DFT results

According to r2SCAN, forsterite (Mg2SiO4) in Pnma has a STH level depth of 2.14 eV and a self-trapping energy for holes of 0.737 eV.
At the r2SCAN level, Sr₂Pt₂Ga in C2/c shows a net spin moment of 0.00 Bohr magnetons per atom.
According to r2SCAN, CaCd₂ in Imma has a V/N of 26.1 Å³ per atom.
According to r2SCAN, γ-BaAlF5 in P21 has a bulk modulus B of 61 GPa.
At the r2SCAN level, KPtSn₃ in I4mm shows a computed band gap Eg of 0.00 eV.
At the an optimally tuned hybrid (PBE-based) level, InVO₄ in I4₁/amd shows an optimally tuned αSR of 19.8 % and a spread of the WF selected for tuning of 1.16 Å².
At the r2SCAN+rVV10 level, Sr₂MgSb₂ in Cmc2₁ (face: (0 1 0)) shows an E_surf of the energetically most favourable (010) termination of 0.75 J m-2.
According to r2SCAN, Ba₂AgO₃ in Immm has a shear modulus G of 40 GPa and an elastic modulus of 103 GPa.
In the lab, TcAl6 (Cmcm) shows a density of 3.83 g/cm³ (X-ray). At the r2SCAN level, TcAl₆ in Cmcm shows a ρ_calc of 3.89 g cm⁻³, a cohesion energy of 4.26 eV atom⁻¹ and a density of states at the Fermi level of 0.219 per eV per atom.
At the r2SCAN level, CaPd4Ga6 in P-6m2 shows a net spin moment of 0.00 Bohr magnetons per atom.
According to a search for surface states (r2SCAN), pyrochlore Ca₂Ta₂O₇ (remark: a learned potential puts a cut that couldn't be used 0.17 J/m² lower) has a computed in-gap extent of unoccupied surface states below the bulk CBM of 2.07 eV, a computed energy by which filled surface states extend into the bandgap of 0.03 eV and a computed part of the energy gap Eg taken up by surface states of 2.10 eV.
At the r2SCAN, against HSE06's band edges level, Au on Zn's site in BeZnSi2As4 in I-4 shows an acceptor energy level EA measured from the top of the valence band of 0.25 eV and a deepest defect energy level (above the VBM or below the CBM, whichever is closer) of 0.25 eV.
According to r2SCAN, CuScSe₂ in C2/m has a V/N of 20.7 Å³ per atom.
Experimentally, AsO2 (Pnma) has a volume of 13.63 Å³/atom (diffraction). At the r2SCAN+D4 level, AsO₂ in Pnma shows a V/N of 13.5 Å³ per atom.
At the LDA level, pabstite (BaSnSi₃O₉) shows a net spin moment of 0.00 Bohr magnetons per atom.
According to r2SCAN+rVV10, Cu3GaTe4 in Pmn21 has a shear modulus G of 16 GPa and an elastic modulus of 44 GPa.
At the r2SCAN+rVV10 level, ZrAsS in P4/nmm shows a V/N of 18.2 Å³ per atom.
At the r2SCAN level, Sr₂EuSbO₆ in P2₁/c shows a V/N of 14.4 Å³ per atom.
At the HSE06 level, Mg₂NbN₃ in P2₁/c shows a computed band gap Eg of 2.22 eV.
At the r2SCAN level, the (100) surface of ZrTi2N in Cmmm shows a molecular H₂O adsorption energy (DFT, r2SCAN) of -0.90 eV.
According to r2SCAN+rVV10, SbAs₃Se₆ in P2₁/m has a net spin moment of 0.00 Bohr magnetons per atom.
At the r2SCAN level, the (001) surface of WNi6Zn in Cmmm shows an E_vac − EF of 4.57 eV.
According to r2SCAN, Er₂Al in Pnma has a shear modulus G of 35 GPa and an elastic modulus of 88 GPa.
At the r2SCAN level, ScCrTeO6 in P-31c shows a V/N of 11.2 Å³ per atom.
At the r2SCAN level, Ti₂NbMo₂ in R3̄m shows a formation enthalpy of -0.11 eV atom⁻¹.
At the r2SCAN level, Pu₄Ru₇Ge₆ in Im3̄m shows a computed band gap Eg of 0.00 eV.
According to r2SCAN, NdIrGe in Pnma has a formation enthalpy of -0.91 eV atom⁻¹.
At the r2SCAN+rVV10, for its lowest face level, TaNbTe₄ in P1 shows an E_surf of 0.23 J m-2 and a WF of 4.98 eV.
At the LDA level, Ti₃Ru (112) in Immm shows an E_surf of 2.40 J m-2.
At the r2SCAN level, TaNi₁₅Sb₄ (115) in P4/mmm shows an O adsorption energy (r2SCAN) of -1.37 eV, a N adsorption energy (r2SCAN) of -0.81 eV and a r2SCAN-calculated ΔΔE_ads(N − O) of 0.567 eV.
According to r2SCAN, InNbO₃ in R3̄ has a net spin moment of 0.00 Bohr magnetons per atom.
According to r2SCAN+U, Zn₇BeFe₄(PO₄)₈ in P1 has a formation enthalpy of -2.24 eV atom⁻¹.